First-principles data

Cu₂NiBi (space group Fm-3m, No. 225) by optB88-vdW → mean atomic volume 15.8 A^3/atom
ScGaAl₂N₄ (space group Cm, No. 8) by PBEsol → theoretical density 4.018 g/cm³, mean NN distance 1.922 Å, lattice parameter a 11.74 Å, length of lattice vector b 3.221 Å, c 5.584 Å, angle β between the conventional lattice vectors a and c 118.4 deg
ZnSnO2 (space group Pm) by rev-vdW-DF2 → theoretical direct gap E_g,dir 1.437 eV
CuGaO₂ (space group P6₃/mmc, No. 194), cell parameters taken from CuInO₂ by PBEsol (remark: without LO-TO splitting) → highest-frequency Γ mode without LO–TO splitting 586 cm⁻¹; vs measured: unstrained CuGaO2 (rhombohedral delafossite, R-3m): highest zone-centre phonon = 729 cm⁻¹ (Raman spectroscopy)
KBiHf₂O₆ (space group I-42m, No. 121) by HSEsol → theoretical E_g 3.46 eV
Mg₅SeTe₄ (space group R3m, No. 160) by PBE+D3 → mean atomic volume 32.2 A^3/atom
Mg3Cd5O8 (space group Pm) by MACE-MPA-0 (machine-learned potential) (remark: without LO-TO splitting) → highest-frequency Γ mode without LO–TO splitting 535 cm⁻¹
Fe₂Pt₃Ni₃ (space group P4mm, No. 99), ε_biax = +2% in the (001) plane by PBE → N(E) within ~0.2 eV of E_F 0.863 states/eV per atom, spin polarization P close to the Fermi level -52.66 %, maximum local spin moment 3.168 μB
In₅P₄As (space group I-4, No. 82), at 4 GPa by PET-OMAD-S+D3(BJ) (machine-learned potential) → mean atomic volume 23.9 A^3/atom
β-Ge₃N₄ by HSEsol → theoretical E_g 3.46 eV
B₆N₅P (space group Cm, No. 8) by rev-vdW-DF2 → shortest P–neighbor distance in the first coordination shell 1.821 Å, maximum first-shell P–neighbour separation r_max 1.905 Å
Hf₆Co₁₅Ni₈ (space group Fm-3m, No. 225) by PBE → mean atomic volume 12.8 A^3/atom
InGaSc2N4 (space group P3m1) by PET-OMAD-S (machine-learned potential) → mean atomic volume 13.8 A^3/atom
Ni2CuSn (space group F-43m), at 1.5 GPa by r2SCAN → theoretical E_g 0.00 eV
Cd₂MgZnS₄ (space group P222₁, No. 17) by PBE+D3 → mean atomic volume 23.2 A^3/atom
PbMg₃S₂Se₂ (space group Cmmm, No. 65) by AM05 → transverse elastic wave velocity in the polycrystal 2.747 km/s, Θ_D (elastic) 325.5 K
Hf₂Zr₃N₅ (space group R-3m, No. 166), uniaxial strain ∥ [1-100]: -1.2% by PBEsol → mean atomic volume 11.6 A^3/atom
Ga₄Al₂PAs₅ (space group Cm, No. 8), ε_biax = +3% in the (100) plane by PBEsol → m_e* 0.05 m_0
Nb₃Mo₃C₄ (space group P4mm, No. 99), ε_biax = +0.8% in the (001) plane by r2SCAN → theoretical E_g 0.00 eV
NbMoSe₃S (space group P3m1, No. 156), ε_biax = -3% in the (0001) plane by PBE+D3(BJ) → Fermi-level density of states 0.509 states/eV per atom, E(ε) − E(0) 25.14 meV atom⁻¹, avg. in-plane stress (+ = tension) -7.029 GPa
IrPtGeSi (space group Pm, No. 6), ε_biax = +1% in the (010) plane by PBEsol → N(E) within ~0.2 eV of E_F 0.171 states/eV per atom, E(ε) − E(0) 2.945 meV atom⁻¹, avg. in-plane stress (+ = tension) 2.951 GPa
MnSb₂Se₂Te₂, 2D slab by HSE06 → net spin moment 0.71 μB per atom
SnO2 (space group P63mc), +4.5% biaxial strain in the (0001) plane by r2SCAN → theoretical direct gap E_g,dir 1.055 eV; vs measured: unstrained SnO2 (tetragonal, P42/mnm): band gap = 3.54 eV (300 K)
MgZnO₂ (space group Cm, No. 8), uniaxial strain ∥ [010]: +1.2% by TPSS → m_e* 0.26 m_0
PbHfS3 (space group Pm-3m) by LDA → theoretical direct gap E_g,dir 0.756 eV
beta-NiAl, ε_biax = +0.75% in the (111) plane by rSCAN → N(E) within ~0.2 eV of E_F 0.400 states/eV per atom, average v_F 7.264 10⁵ m/s, E(ε) − E(0) 1.680 meV atom⁻¹, avg. in-plane stress (+ = tension) 3.158 GPa
WSeTe (space group P3m1, No. 156) by rev-vdW-DF2 → mean atomic volume 23.1 A^3/atom
Cs₂FI (space group R-3m, No. 166), at 4.5 GPa by PBE → volumetric change -19.36 %
zinc-blende GaAs (space group F-43m) by PBE+rVV10L → Poisson's ratio (Hill) 0.238, empirical-model Hv 6.109 GPa, longitudinal wave velocity of the polycrystalline aggregate 4.793 km/s, transverse elastic wave velocity in the polycrystal 2.809 km/s, Θ_D (elastic) 324.1 K; vs measured: Poisson's ratio = 0.24, Knoop hardness = 7.5 GPa, longitudinal speed of sound = 5.24 km/s, transverse speed of sound = 3.35 km/s (single crystal, 300 K, piezoelectrically active shear mode), Debye temperature = 344 K (0 K)
rock-salt ScN by PBE → N(E) within ~0.2 eV of E_F 0.021 states/eV per atom, polycrystalline shear modulus in the Voigt-Reuss-Hill approximation 157.7 GPa, polycrystalline Young's modulus (Hill) 374.9 GPa, elastic tensor component C11 390.4 GPa, elastic tensor component C12 105.7 GPa, elastic tensor component C44 168.9 GPa
MnCrS₂Br₂, 2D slab, cell parameters taken from CoCrS₂Br₂ by r2SCAN → N(E) within ~0.2 eV of E_F 0.252 states/eV per atom, spin polarization P close to the Fermi level 100 %, maximum local spin moment 3.593 μB
CdHgS₂ (space group R-3m, No. 166) by LDA → theoretical E_g 0.00 eV